Simulation summary

Task: estimate the MACE-MPA-0 (machine-learned potential) result for half-Heusler ScPtSb in F-43m.
Answer: longitudinal wave velocity of the polycrystalline aggregate 4.413 km/s, polycrystalline transverse sound velocity 2.323 km/s and Debye temperature derived from elastic moduli 277.7 K

Task: estimate the PET-OMat-S (machine-learned potential) result for Ga$_{4}$Sb$_{2}$AsP in P-42m.
Answer: longitudinal wave velocity of the polycrystalline aggregate 4.438 km/s, polycrystalline transverse sound velocity 2.616 km/s and Debye temperature derived from elastic moduli 291.1 K

Task: estimate the BLYP result for half-Heusler LiZnAs in F-43m.
Answer: longitudinal wave velocity of the polycrystalline aggregate 4.623 km/s, polycrystalline transverse sound velocity 2.833 km/s and Debye temperature derived from elastic moduli 350.2 K

Task: estimate the DFT-PBE result for gallium arsenide (remark: doubtful: the k-mesh, or the interpolation on it, may be too coarse).
Answer: longitudinal wave velocity of the polycrystalline aggregate 4.439 km/s, polycrystalline transverse sound velocity 2.658 km/s and Debye temperature derived from elastic moduli 303.8 K
Experiment gives it a longitudinal speed of sound of 5.12 km/s, a transverse speed of sound of 3.35 km/s (300 K) and a Debye temperature of 344 K (zincblende, 300 K).

Task: estimate the PET-OMat-S (machine-learned potential) result for Si4Sn3Ge in P-43m.
Answer: longitudinal wave velocity of the polycrystalline aggregate 4.994 km/s, polycrystalline transverse sound velocity 2.970 km/s and Debye temperature derived from elastic moduli 328.9 K

Task: estimate the DFT-PBE result for HfSnSiGeO8 in Cmm2.
Answer: longitudinal wave velocity of the polycrystalline aggregate 7.338 km/s, polycrystalline transverse sound velocity 4.099 km/s and Debye temperature derived from elastic moduli 615.3 K

Task: estimate the PBE+SOC result for Cu4Br3Cl in P-43m.
Answer: longitudinal wave velocity of the polycrystalline aggregate 3.509 km/s, polycrystalline transverse sound velocity 1.565 km/s and Debye temperature derived from elastic moduli 186.1 K

Q: What does PET-OMat-S (machine-learned potential) give for ordered Si$_{0.5}$Sn$_{0.5}$ in F-43m?
A: The longitudinal wave velocity of the polycrystalline aggregate is 4.803 km/s, the polycrystalline transverse sound velocity is 2.881 km/s and the Debye temperature derived from elastic moduli is 312.5 K.

Task: estimate the DFT-PBEsol result for Na$_{2}$SbPN$_{4}$ in I-4.
Answer: longitudinal wave velocity of the polycrystalline aggregate 6.247 km/s, polycrystalline transverse sound velocity 3.503 km/s and Debye temperature derived from elastic moduli 493.2 K

Task: estimate the DFT-PBEsol result for germanium (remark: doubtful: the k-mesh, or the interpolation on it, may be too coarse).
Answer: longitudinal wave velocity of the polycrystalline aggregate 4.854 km/s, polycrystalline transverse sound velocity 2.805 km/s and Debye temperature derived from elastic moduli 325.1 K
As measured, it has a longitudinal speed of sound of 5400 m/s (low frequency), a transverse speed of sound of 3.18 km/s (298 K, quasi-isotropic) and a Debye temperature of 374 K.

Task: estimate the DFT-r2SCAN result for cubic mercury telluride in F-43m.
Answer: longitudinal wave velocity of the polycrystalline aggregate 2.752 km/s, polycrystalline transverse sound velocity 1.328 km/s and Debye temperature derived from elastic moduli 135.2 K
In experiments on it, the longitudinal speed of sound is 2.76 km/s (298 K) and the Debye temperature is 143 K (zincblende, T → 0 limit, from elastic constants, ultrasonic pulse superposition).

Q: What does MACE-MPA-0 (machine-learned potential) give for In$_{2}$Ga$_{2}$PSb$_{3}$ in Amm2?
A: The longitudinal wave velocity of the polycrystalline aggregate is 3.809 km/s, the polycrystalline transverse sound velocity is 2.009 km/s and the Debye temperature derived from elastic moduli is 214.2 K.

Q: What does DFT-PBE give for Pt in Fm-3m?
A: The longitudinal wave velocity of the polycrystalline aggregate is 3.939 km/s, the polycrystalline transverse sound velocity is 1.617 km/s and the Debye temperature derived from elastic moduli is 218.0 K.
As measured, Pt (Fm-3m) has a longitudinal speed of sound of 3.96 km/s (polycrystal, 293 K), a transverse speed of sound of 1730 m/s (293 K) and a Debye temperature of 225 K.

Task: estimate the DFT (LDA) result for B1 aluminum nitride.
Answer: longitudinal wave velocity of the polycrystalline aggregate 11.80 km/s, polycrystalline transverse sound velocity 7.565 km/s and Debye temperature derived from elastic moduli 1236 K
In the lab, AlN (P63mc) shows a longitudinal speed of sound of 10.4 km/s. In the lab, AlN (wurtzite, P63mc) shows a transverse speed of sound of 6333 m/s and a Debye temperature of 1150 K.

Task: estimate the PET-OMat-S+D3(BJ) (machine-learned potential) result for InAlGaN3 in Cm.
Answer: longitudinal wave velocity of the polycrystalline aggregate 7.016 km/s, polycrystalline transverse sound velocity 3.919 km/s and Debye temperature derived from elastic moduli 560.9 K

Q: What does DFT-PBEsol give for aluminum arsenide?
A: The longitudinal wave velocity of the polycrystalline aggregate is 5.819 km/s, the polycrystalline transverse sound velocity is 3.269 km/s and the Debye temperature derived from elastic moduli is 381.3 K.
In the lab, it shows a longitudinal speed of sound of 5.7 km/s (approximate, derived from GaAs/AlAs superlattice line frequencies with elastic model, along growth axis, Raman folded acoustic phonons) and a Debye temperature of 417 K (sphalerite).

Q: What does DFT-PBEsol give for Li$_{2}$AlInSe$_{4}$ in I-4?
A: The longitudinal wave velocity of the polycrystalline aggregate is 3.748 km/s, the polycrystalline transverse sound velocity is 1.918 km/s and the Debye temperature derived from elastic moduli is 220.3 K.

Q: What does DFT (LDA) give for Sn7Ge in P-43m?
A: The longitudinal wave velocity of the polycrystalline aggregate is 3.801 km/s, the polycrystalline transverse sound velocity is 2.199 km/s and the Debye temperature derived from elastic moduli is 230.1 K.

Task: estimate the DFT-PBEsol result for ordered CsBr$_{0.75}$Cl$_{0.25}$ in Im-3m.
Answer: longitudinal wave velocity of the polycrystalline aggregate 2.560 km/s, polycrystalline transverse sound velocity 1.476 km/s and Debye temperature derived from elastic moduli 146.1 K

Task: estimate the revPBE result for cubic perovskite barium stannate (remark: doubtful).
Answer: longitudinal wave velocity of the polycrystalline aggregate 5.915 km/s, polycrystalline transverse sound velocity 3.601 km/s and Debye temperature derived from elastic moduli 478.5 K
Experimentally, it has a longitudinal speed of sound of 6.37 km/s (at 95% of full density, at room temperature, by ultrasonic pulse-echo, on a polycrystal), a transverse speed of sound of 3.82 km/s (polycrystal, 95% dense, 295 K, ultrasonic pulse-echo) and a Debye temperature of 522 K (cubic, ceramic, from elastic constants).

Q: What does MACE-MPA-0 (machine-learned potential) give for B4P3N in Cm?
A: The longitudinal wave velocity of the polycrystalline aggregate is 9.970 km/s, the polycrystalline transverse sound velocity is 5.631 km/s and the Debye temperature derived from elastic moduli is 849.3 K.

Q: What does PET-MAD-S 1.6 (machine-learned potential) give for In$_{2}$Ga$_{3}$AsN$_{4}$ in P1?
A: The longitudinal wave velocity of the polycrystalline aggregate is 5.941 km/s, the polycrystalline transverse sound velocity is 3.282 km/s and the Debye temperature derived from elastic moduli is 443.1 K.

Task: estimate the DFT-PBE result for B2 AlCo.
Answer: longitudinal wave velocity of the polycrystalline aggregate 7.322 km/s, polycrystalline transverse sound velocity 4.277 km/s and Debye temperature derived from elastic moduli 624.0 K
As measured, it has a Debye temperature of 630 K (calorimetric, adiabatic low-temperature calorimetry).

Task: estimate the PET-OMAD-S (machine-learned potential) result for In$_{3}$Ga$_{3}$P$_{3}$Sb$_{2}$As in Cm.
Answer: longitudinal wave velocity of the polycrystalline aggregate 4.276 km/s, polycrystalline transverse sound velocity 2.338 km/s and Debye temperature derived from elastic moduli 262.8 K